Calculated properties

Ba2CaMgPb2 (space group P21/c, No. 14), superlattice with a 2 + 2 repeat
functional: PBEsol
volume: 35 Å³ per atom

CaLaSe2 (space group P4/mmm, No. 123)
functional: HSE12
volume: 27 Å³ per atom

ZrNi2SiGe (space group I4mm, No. 107), superlattice with a 1 + 1 repeat
functional: r2SCAN
volume: 14 Å³ per atom

VSiO2 (space group R-3m)
functional: PBEsol
volume: 10 Å³ per atom

LuBiO4 (space group C2/c)
functional: r2SCAN
volume: 13 Å³ per atom

ordered TaAs0.5P0.5 (space group Cm, No. 8)
functional: PBEsol
volume: 16 Å³ per atom

TiNbMoRu4Ag (space group P4/mmm, No. 123), superlattice with a 1 + 1 repeat
functional: PBEsol
volume: 15 Å³ per atom

AgAuAl2S4 (space group P3m1, No. 156), superlattice with a 3 + 3 repeat
functional: PBEsol
volume: 18 Å³ per atom

Ca2Pb4Te3Se3 (space group Pmmm, No. 47), superlattice with a 1 + 1 repeat
functional: SevenNet-0 (machine-learned potential)
volume: 32 Å³ per atom

silicon(IV) selenide (SiSe2) (space group I-42d, No. 122)
functional: PBEsol
volume: 25 Å³ per atom
experiment: SiSe2 (Ibam): volume 28.28 Å³/atom (diffraction)

Hf2NiCu3Al2 (space group P3m1, No. 156)
functional: PBEsol
volume: 15 Å³ per atom

3C-germanium carbide
functional: AFQMC
volume: 12 Å³ per atom

ordered ZrSi0.5Ge0.5 (space group P21/c, No. 14), superlattice with a 2 + 2 repeat
functional: r2SCAN
volume: 18 Å³ per atom

NaBC (space group P63/mmc, No. 194)
functional: r2SCAN
volume: 9 Å³ per atom

MnFeCoGa (space group Pmm2, No. 25), superlattice with a 2 + 2 repeat
functional: PET-OMat-S (machine-learned potential)
volume: 12 Å³ per atom

Zr6PtPd (space group Pm-3, No. 200)
functional: HSE06
volume: 20 Å³ per atom

AgAuAl2 (space group Pm, No. 6), superlattice with a 3 + 3 repeat
functional: PBEsol
volume: 17 Å³ per atom

Pd4Ag2ZnHg (space group Pmmm), 3 + 3 superlattice
functional: HSE12s
volume: 16 Å³ per atom

Ta3Te (space group Pm-3n, No. 223)
functional: N12
volume: 18 Å³ per atom

Sr2Sb2O4BrCl (space group Pm), 1 + 1 superlattice
functional: r2SCAN
volume: 22 Å³ per atom

ordered IrSn0.5Ge0.5 (space group P-6m2, No. 187), superlattice with a 3 + 3 repeat
functional: PBEsol
volume: 18 Å³ per atom

ordered Ta0.5Nb0.5N (space group Pmma, No. 51), superlattice with a 1 + 1 repeat
functional: r2SCAN
volume: 11 Å³ per atom

Ti2Fe2Ir2AlGa (space group P-4m2), 1 + 1 superlattice
functional: PBEsol
volume: 13 Å³ per atom

CsNaZn2AsP (space group P4mm, No. 99), superlattice with a 1 + 1 repeat
functional: PBEsol
volume: 25 Å³ per atom

Ta2Zr2In2AlGa (space group P4mm), 2 + 2 superlattice
functional: HSE06
volume: 19 Å³ per atom

TaNbIr6 (space group P-6m2), 1 + 1 superlattice
functional: PBEsol
volume: 15 Å³ per atom

scandium monoantimonide (ScSb) (space group P63/mmc, No. 194)
functional: r2SCAN
volume: 26 Å³ per atom
experiment: ScSb (Fm-3m): volume 25.05 Å³/atom (diffraction)

Ga2Bi2SeS (space group Cm, No. 8), superlattice with a 1 + 1 repeat
functional: r2SCAN+D3(BJ)
volume: 28 Å³ per atom

Ti2HfTaC2N2 (space group C2/m), 2 + 2 superlattice
functional: PBEsol
volume: 10 Å³ per atom

Yb2PdPtSb2 (space group P-4m2, No. 115), superlattice with a 1 + 1 repeat
functional: HSE06
volume: 24 Å³ per atom

ordered Si0.5Ge0.5S2 (space group P-3m1, No. 164), superlattice with a 2 + 2 repeat
functional: rVV10
volume: 20 Å³ per atom

NaLiTiCrSe4 (space group P2/m, No. 10), superlattice with a 1 + 1 repeat
functional: r2SCAN
volume: 20 Å³ per atom